First-principles data

barium copper silicide BaCu8Si4 (space group I4/mcm, tetragonal) / DFT (r2SCAN) / magnetic moment per atom: 0.00 μ_B/atom
ordered SiTe0.875Se0.125 (space group R3m, rhombohedral) / r²SCAN+rVV10 (remark: without spin-orbit coupling) / computed band gap: 0.00 eV
GaNbP2O12S (space group Cc, monoclinic) / DFT (r2SCAN) / magnetic moment per atom: 0.00 μ_B/atom
hafnium tantalum carbide HfTa3C2 (space group P-3m1, trigonal) / DFT (r2SCAN) / density: 14.52 g/cc / decomposition energy ΔE_d (compound minus competing phases): 82 meV per atom / E_coh: 8.22 eV/atom / density of states at the Fermi level: 0.41 per eV per atom
ZrMnIr (space group Imma) / DFT (r2SCAN) / density: 11.48 g/cc / decomposition energy ΔE_d (compound minus competing phases): -38 meV per atom / E_coh: 6.04 eV/atom / density of states at the Fermi level: 0.63 per eV per atom
cerium silicide CeSi (space group Pnma, orthorhombic) / DFT (r2SCAN) / volume per atom: 24.4 Å3/atom; vs measured: volume = 24.42 Å³/atom (diffraction)
Li5MgPb3 (space group P3m1) / DFT (r2SCAN) / volume per atom: 21.3 Å3/atom
FeThAsN (space group P4/nmm, tetragonal), aluminum at an interstitial site (Al_i) / DFT (r2SCAN) / change in cell volume induced by one extra aluminum atom: 0.2 Å^3 / Al-induced change in net cell magnetic moment (one atom added): 0.94 Bohr magnetons